DFT results

1. triclinic ZnIn3AsTe4 (space group P1): DFT (r2SCAN) atomic volume 33.0 Å³/atom
2. rhombohedral MgO (space group R3m): hybrid DFT (HSE06) calculated E_gap 5.21 eV; vs experimental value: MgO (Fm-3m): band gap 7.8 eV